DFT results

PBE predicts that CoNi3Si8 [R-3m] (-0.5% biaxial strain in the (0001) plane) has a density of states within about 0.4 eV of the Fermi level of 0.230 states/eV per atom, an energy relative to the unstrained cell of 0.641 meV/atom and a mean in-plane stress, positive in tension of -1.503 GPa.
GFN1-xTB (tight binding) predicts that orthorhombic WMo2VS8 [#44] (remark: doubtful: it relaxed to a cell whose proportions differ from the given one's by over 8%) has a density of states within about 0.4 eV of the Fermi level of 0.405 states/eV per atom, a shear modulus (Hill average) of 22.37 GPa, a Young's modulus (Hill average) of 58.39 GPa and a Poisson's ratio (Hill average) of 0.305.
PBE+D3(BJ) predicts that NaSbSTe [Pmm2] (at 6 GPa) (remark: doubtful) has a density of states within about 0.4 eV of the Fermi level of 0.227 states/eV per atom.
PBEsol predicts that orthorhombic Co3PtSi8 [#65] has a density of states within about 0.4 eV of the Fermi level of 0.280 states/eV per atom.
PBE predicts that WMo3N4 [P63mc] has a density of states within about 0.4 eV of the Fermi level of 0.403 states/eV per atom.
LAK predicts that rhombohedral ZrNb5N6 [#155] (remark: doubtful: the average over energy may be far from the value at the Fermi level itself, and can even change the other way) has a density of states within about 0.4 eV of the Fermi level of 0.264 states/eV per atom.
PBEsol gives hexagonal KCoNiIn9 [#187] (-1.2% biaxial strain in the (10-10) plane) (remark: doubtful: the k-mesh, or the interpolation on it, may be too coarse) a density of states within about 0.4 eV of the Fermi level of 0.321 states/eV per atom.
PBE predicts that orthorhombic Nb3ZrO8 [#65] (remark: doubtful) has a density of states within about 0.4 eV of the Fermi level of 0.837 states/eV per atom.
PBEsol gives cubic MoO2 [#227] (on the lattice of MnO2) a density of states within about 0.4 eV of the Fermi level of 0.556 states/eV per atom, a shear modulus (Hill average) of 38.65 GPa, a Young's modulus (Hill average) of 106.1 GPa, an elastic constant C11 of 195.5 GPa, an elastic constant C12 of 110.0 GPa and an elastic constant C44 of 36.14 GPa.
r2SCAN+rVV10 gives orthorhombic SbB7N8 [#25] a density of states within about 0.4 eV of the Fermi level of 0.146 states/eV per atom.
PBEsol predicts that tetragonal Hf3NbO8 [#115] (remark: doubtful: the average over energy may be far from the value at the Fermi level itself, and can even change the other way) has a density of states within about 0.4 eV of the Fermi level of 0.259 states/eV per atom.
r2SCAN predicts that monoclinic La2Pd2ZnSn [#7] (+1.2% biaxial strain in the (100) plane) has a density of states within about 0.4 eV of the Fermi level of 0.612 states/eV per atom, an energy relative to the unstrained cell of 1.584 meV/atom and a mean in-plane stress, positive in tension of 0.826 GPa.
LDA predicts that tetragonal La2CoO4 [I4/mmm] (no spin) (remark: doubtful: the average over energy may be far from the value at the Fermi level itself, and can even change the other way) has a density of states within about 0.4 eV of the Fermi level of 0.461 states/eV per atom.
PBEsol gives Hf2Zr2TiSe10 [R-3m] a density of states within about 0.4 eV of the Fermi level of 0.420 states/eV per atom.
PBEsol predicts that tetragonal ScNb3Al12 [#99] has a density of states within about 0.4 eV of the Fermi level of 0.346 states/eV per atom.
PBE predicts that monoclinic AgCu4As3S4 [#6] has a density of states within about 0.4 eV of the Fermi level of 0.328 states/eV per atom.
rev-vdW-DF2 gives W2SeTe3 [P21/m] a density of states within about 0.4 eV of the Fermi level of 0.275 states/eV per atom.
GFN1-xTB (tight binding) gives trigonal Ti3MoS7Se [#156] (remark: doubtful: it relaxed to a cell whose proportions differ from the given one's by over 8%) a density of states within about 0.4 eV of the Fermi level of 0.587 states/eV per atom.
PBEsol gives trigonal MnFePtPd9 [#156] (on the lattice of MnFePtNi9) a density of states within about 0.4 eV of the Fermi level of 0.932 states/eV per atom, a spin polarisation near the Fermi level of 6.60 % and a largest spin moment on one atom of 3.170 μB.
PBEsol gives C14 Laves phase TiFe2 (+2.4% uniaxial strain along [0001]) (remark: doubtful) a density of states within about 0.4 eV of the Fermi level of 1.190 states/eV per atom, a spin polarisation near the Fermi level of -7.27 % and a largest spin moment on one atom of 1.613 μB. In experiments on TiFe2 (P63/mmc), the ordered moment is 1.4 μB (for Fe, the largest, on the 6h site, at 4 K).
optB88-vdW predicts that trigonal Pb2Si4C3Ge3 [#156] (at 1 GPa) has a density of states within about 0.4 eV of the Fermi level of 0.194 states/eV per atom.
rSCAN predicts that Hf3AlC2 MAX phase has a density of states within about 0.4 eV of the Fermi level of 0.225 states/eV per atom.
PBE predicts that hexagonal YNi4B [#191] has a density of states within about 0.4 eV of the Fermi level of 0.566 states/eV per atom.
PBEsol gives L10 PtFe [#123] (-1.5% biaxial strain in the (110) plane) (remark: not the ground state) a density of states within about 0.4 eV of the Fermi level of 1.074 states/eV per atom, a largest spin moment on one atom of 2.794 μB, an energy relative to the unstrained cell of 5.966 meV/atom and a mean in-plane stress, positive in tension of -4.914 GPa. When PtFe (P4/mmm) is measured, the ordered moment is 2.8 μB (for Fe, by neutron diffraction, on a bulk sample).